| compound | symmetry | case | method | remark | result | experiment |
|---|---|---|---|---|---|---|
| Ba8SbAs3 | Amm2 | - | rVV10 | doubtful: it includes the strain energy of another functional's geometry | enthalpy of mixing ΔH_mix from the I4/mmm end members Ba₂As and Ba₂Sb 7.202 meV atom⁻¹ | - |
| Cu₄Ru | I4/mmm, #139 | - | r2SCAN+SOC | - | electronic DOS in a window of about ±0.2 eV centered on the Fermi energy 0.656 states/eV per atom | - |
| Ba2LaRuO6 | R-3 | - | vdW-DF-cx+U | not the ground state | largest atomic spin magnetic moment 1.944 μB | Ba2LaRuO6 (P-1): ordered moment 1.96 μB (powder, for Ru, neutron diffraction) |
| TaVGe | I4/mmm | - | MACE-MPA-0 (machine-learned potential) | - | lowest optical-branch frequency at the BZ center (negative for an imaginary mode) 82.47 cm⁻¹ | - |
| Ag₂CaGeS₄ | I222, #23 | uniaxial [100] strain of +0.75% | DD-RSH-CAM | - | calculated Eg (direct) 2.301 eV | - |
| MgBe2ZnSe4 | P-42m | - | mBEEF | - | calculated Eg 3.2 eV | - |
| ordered AuGa₀.₅Al₀.₅O₂ | P6̄m2, #187 | - | PET-OMAD-S+D3(BJ) (machine-learned potential) | without LO-TO splitting | ω_max(Γ) 733 cm⁻¹ | - |
| MgCa₂Te₂S | Immm, #71 | - | SevenNet-0 (machine-learned potential) | - | bulk modulus K 43 GPa | - |
| ordered Ga₀.₂₅In₀.₇₅P₀.₇₅Sb₀.₂₅ | Cm, #8 | - | PET-OMat-S (machine-learned potential) | - | arithmetic mean of the Voigt and Reuss shear moduli 26.64 GPa; polycrystalline Young's modulus (Hill) 67.99 GPa; VRH Poisson's ratio 0.276; calculated Vickers hardness (empirical relation) 4.022 GPa; polycrystalline P-wave velocity 4.246 km/s; isotropic aggregate VS 2.361 km/s | - |
| YSH | P6̄m2, #187 | under biaxial strain of +1.6% in the (112̄0) plane | PET-OMat-S (machine-learned potential) | - | E(ε) − E(0) 4.475 meV atom⁻¹; mean in-plane stress σ∥ (positive = tensile) 2.917 GPa | - |
| CdZn4S2Te3 | Cm | - | r2SCAN+rVV10 | - | E_f -0.7 eV atom⁻¹ | - |
| Ca₂CdSbBi | Cmc2₁, #36 | constrained to the Ca₂MgSbBi lattice | DD-PBE0 | - | calculated Eg (direct) 0.542 eV | - |
| HgMg₂O₃ | C2/m, #12 | - | PBEsol | - | highest Γ-point phonon frequency of the simulation cell 694.5 cm⁻¹ | - |
| ordered In₀.₁₂₅Ga₀.₈₇₅Se₀.₇₅S₀.₂₅ | P3m1, #156 | +2% strain along the [112̄0] axis, no transverse cell relaxation | rVV10 | - | lowest optical-branch frequency at the BZ center (negative for an imaginary mode) 11.87 cm⁻¹ | - |
| Zr₃S₄Se₂ | P3m1, #156 | - | r2SCAN+D3(BJ) | - | V/N 24 Å^3/atom | - |
| Ni₂LuMgP₂ | P3̄m1, #164 | - | WC | - | electronic DOS in a window of about ±0.2 eV centered on the Fermi energy 0.406 states/eV per atom | - |